DFT results

With HSE06, we obtain for BaLaAgS₃ (Cmcm) ([001] axis strained uniaxially by -3%) (remark: without LO-TO splitting) an ω_max(Γ) of 285 cm⁻¹.
With PET-OMAD-S (machine-learned potential), we obtain for MgPt₅ (Cmmm) (+1.5% [100] uniaxial strain, lateral dimensions fixed) an energy relative to the unstrained structure of 3.107 meV per atom and a stress along the uniaxial loading direction (positive for tension) of 4.361 GPa.
With PBE0, we obtain for Mg₂GeSe₄ (Fd3̄m) (at 1.5 gigapascals) a volume of 22.3 A^3/atom.
With PET-MAD-S 1.6 (machine-learned potential), we obtain for In₆As₂SeS₃ (C2) an incompressibility of 56 GPa.
Calculations on BeZn₄Se₅ (R3m) with PBE0+SOC yield a calculated lowest direct band-gap energy E_dir of 3.248 eV.
Calculations on In₃Al₄P₄As₃ (R3m) with rMS-RPBEl yield an electron band mass of 0.36 mₑ.
With r2SCAN+rVV10, we obtain for TiNiPd₂ (P4/mmm) a volume of 13.5 A^3/atom.
Calculations on Pt2Cd (P-3m1) (on the lattice of Pt2Ag) with HSE06 yield a mean density of states in a window of roughly ±0.2 eV centred on E_F of 0.404 states/eV per atom and an average v_F of 8.760 10⁵ m/s.
With r²SCAN, we obtain for MnP-type tungsten phosphide (Pnma) (+1.5% (001) biaxial strain) a volume of 14.8 A^3/atom. In the lab, unstrained WP (Pnma) shows a volume of 14.39 Å³/atom (diffraction).
Calculations on WCo₂ (Fd3̄m) with HSE06 yield a magnetic moment of 1.47 Bohr magnetons per atom.
Calculations on Ba₂Cu₂STeSe (Cm) (+2% biaxial (001) strain at constant perpendicular cell length) with M06-2X yield a calculated lowest direct band-gap energy E_dir of 4.185 eV.
With r2SCANh, we obtain for In3Ga5P2As6 (R3m) a calculated band-gap energy of 0.81 eV.